SbTeS (C2/m) was studied in r²SCAN+rVV10, where its V/N equals 28.7 Å3/atom.
Hf3Zr2N4 (C2/m) was studied in r2SCAN meta-GGA, where its V/N equals 13.1 Å3/atom.
rocksalt lanthanum monosulfide (Fm-3m) was studied in r2SCAN meta-GGA, where its V/N equals 25.5 Å3/atom. In the lab, LaS (Fm-3m) shows a volume of 25.08 Å³/atom (diffraction).
ordered Hf1.5Zr0.5N (C2/m) was studied in r2SCAN meta-GGA, where its V/N equals 15.7 Å3/atom.
SrMg2O3 (Immm) (spin-paired calculation) was studied in r2SCAN meta-GGA, where its V/N equals 12.2 Å3/atom.
Ti3Si (P42/n) was studied in DFT (PBEsol), where its V/N equals 15.8 Å3/atom.
Within DFT (PBEsol), Sc5Rh (C2/m) is found to have a V/N of 21.2 Å3/atom.
Within r2SCAN meta-GGA, HfSe (P-6m2) is found to have a V/N of 19.3 Å3/atom.
KAgNb4P2S20 (P1) was studied in HSEsol, where its V/N equals 23.3 Å3/atom.
Rb6AlSb3 (P21/m) was studied in r²SCAN+rVV10, where its V/N equals 39.7 Å3/atom. As measured, it has a volume of 40.44 Å³/atom (diffraction).
Within r2SCAN meta-GGA, GdTa4O12 (Pm) is found to have a V/N of 13.6 Å3/atom.
Sn4P3 (R-3m) was studied in rev-vdW-DF2, where its V/N equals 23.6 Å3/atom.
Within HSE06 hybrid DFT, HP3-silicon disulfide is found to have a V/N of 22.6 Å3/atom. When it is measured, the volume is 21.34 Å³/atom (diffraction).
Within r²SCAN+rVV10, AgCuSe2 (P21/c) is found to have a V/N of 20.0 Å3/atom.
La5Ni6 (Cmmm) was studied in r2SCAN meta-GGA, where its V/N equals 21.8 Å3/atom.
Within r²SCAN+U, natisite-type lithium titanium silicate is found to have a V/N of 10.1 Å3/atom.
Within r²SCAN+D4, hexagonal Sb2Te (P-3m1) is found to have a V/N of 32.0 Å3/atom.
Within HSE06 hybrid DFT, AsIO5 (Cc) is found to have a V/N of 15.7 Å3/atom.
AgAs3 (R-3m) was studied in r²SCAN+rVV10, where its V/N equals 19.4 Å3/atom.
Within revTPSS, CrFe3B2 (Fmm2) is found to have a V/N of 8.7 Å3/atom.
Within r2SCAN meta-GGA, ScIn3S6 (I41/amd) is found to have a V/N of 23.7 Å3/atom.
Within r2SCAN meta-GGA, ordered Hf0.75Zr0.25O2 (I-42m) is found to have a V/N of 11.1 Å3/atom.
CuAlGeS4 (I-4) was studied in r2SCAN meta-GGA, where its V/N equals 20.4 Å3/atom.
Within r²SCAN+U, SrNb4VO12 (P1) is found to have a V/N of 13.2 Å3/atom.
Zr4WN4 (I4/m) was studied in r2SCAN meta-GGA, where its V/N equals 12.7 Å3/atom.
Mg3NiO4 (Pm-3m) was studied in HSE06 hybrid DFT, where its V/N equals 9.2 Å3/atom.
ordered In0.125Ga0.875N (Cm) was studied in r2SCAN meta-GGA, where its V/N equals 11.9 Å3/atom.
Within r2SCAN meta-GGA, rocksalt terbium monotelluride is found to have a V/N of 29.3 Å3/atom. As measured, it has a volume of 28.51 Å³/atom (diffraction).
Within HSE06 hybrid DFT, Cs2KMoCl6 (Fm-3m) is found to have a V/N of 32.5 Å3/atom.
Within r2SCAN meta-GGA, La5AsS4 (I4/mmm) is found to have a V/N of 26.4 Å3/atom.
Within r2SCAN meta-GGA, MnPtF6 (R-3) is found to have a V/N of 13.3 Å3/atom. In experiments on MnPtF6 (R-3), the volume is 13.30 Å³/atom (diffraction).
Within r²SCAN+U, lead manganese tungstate (Fm-3m) is found to have a V/N of 13.3 Å3/atom.